Cu₃Sr₂BaO₆ (space group P4/mmm)
functional: r²SCAN
volume: 14.9 Å3/atom

HgCl₂ (space group Pnma)
functional: r²SCAN+rVV10
volume: 26.4 Å3/atom
expt.: volume = 27.37 Å³/atom (diffraction)

MoNb₄S₁₀ (space group R3m)
functional: r²SCAN+rVV10
volume: 19.3 Å3/atom

LaBi3Cr4O12 (space group Pm)
functional: r²SCAN+U
volume: 11.7 Å3/atom